monoclinic HgPb<sub>2</sub>O<sub>2</sub>Cl<sub>2</sub> (C2/m), -1.2% biaxial strain in the (010) plane by DSH → threshold energy for strong absorption (10 per micrometer) 4.581 eV, reflectance at 589 nm 14.19 %, optical constant n at 589 nm 2.209, imaginary part of the refractive index at 589 nm 0.000, optical constant n at 193 nm 2.586, imaginary part of the refractive index at 193 nm 1.315
tetragonal NiMo<sub>4</sub>Ti<sub>5</sub> (P4/mmm) by PET-OMat-S (machine-learned potential) → volume per atom 15.4 Å³ per atom
monoclinic C<sub>8</sub>H<sub>6</sub>Te<sub>2</sub> (P2<sub>1</sub>/c) by r²SCAN (remark: doubtful) → CBM effective mass 2.48 m₀
hexagonal AlCuMg<sub>2</sub> (P6<sub>3</sub>/mmc) by WC → theoretical band gap 0.00 eV
trigonal SiSb<sub>4</sub>Se<sub>7</sub> (P-3m1) by optB88-vdW → ΔH<sub>f</sub> -0.19 eV/atom
monoclinic VNbB<sub>6</sub> (Cm) by r²SCAN → volume per atom 8.4 Å³ per atom
rhombohedral NiCo<sub>2</sub>Fe<sub>5</sub> (R3m), +3.6% biaxial strain in the (0001) plane, other dimensions held by PET-OMat-S (machine-learned potential) → energy relative to the unstrained structure 36.57 meV atom⁻¹, average in-plane stress (tensile positive) 13.29 GPa
CH2ClI (Pna21), at 4 GPa by PET-MAD-S 1.6+D3(BJ) (machine-learned potential) → volume per atom 15.5 Å³ per atom; vs experiment: CH2ClI (Pna21) at ambient pressure: volume 20.71 Å³/atom (180 K, diffraction)
tetragonal InBAsSb (P4/mmm) by optB88-vdW → electronic DOS in a window of about ±0.2 eV centered on the Fermi energy 0.530 states/eV per atom, avg. Fermi velocity v<sub>F</sub> 9.063 10⁵ m/s
Ni2SSe (P42/mcm) by r²SCAN → electronic DOS in a window of about ±0.4 eV centered on the Fermi energy 0.649 states/eV per atom, total energy with respect to the P-4m2-ordered phase -4.860 meV atom⁻¹
trigonal TiCdInCl<sub>6</sub> (P312) by vdW-DF-C09 → net magnetization 0.11 Bohr magnetons per atom
orthorhombic Pb<sub>4</sub>CaBa (Pnma), +4.5% biaxial strain in the (010) plane by HISS+SOC → theoretical band gap 0.00 eV
orthorhombic YC (Cmcm), on the lattice of YB by rMS-RPBEl → electronic DOS in a window of about ±0.2 eV centered on the Fermi energy 0.522 states/eV per atom, avg. Fermi velocity v<sub>F</sub> 4.517 10⁵ m/s
tetragonal Na<sub>2</sub>BeF<sub>4</sub> (I-42m) by r²SCAN → density 2.595 g/cm^3, average nearest-neighbour interatomic distance 1.751 angstrom; vs experiment: Na2BeF4 (γ (orthorhombic), Pnma): density 2.48 g/cm³
monoclinic In<sub>6</sub>NSb<sub>2</sub>PAs<sub>2</sub> (Cm), -1.2% biaxial strain in the (001) plane by r²SCAN → maximum distance from Sb to its first-shell neighbors 2.888 angstrom, lattice strain perpendicular to the (001) planes 1.217 %
Ga2S3 (Cm), +1.6% uniaxial strain along [001], other dimensions held by PBEsol (remark: doubtful) → harmonic mean of the directional hole effective masses 1.052 m₀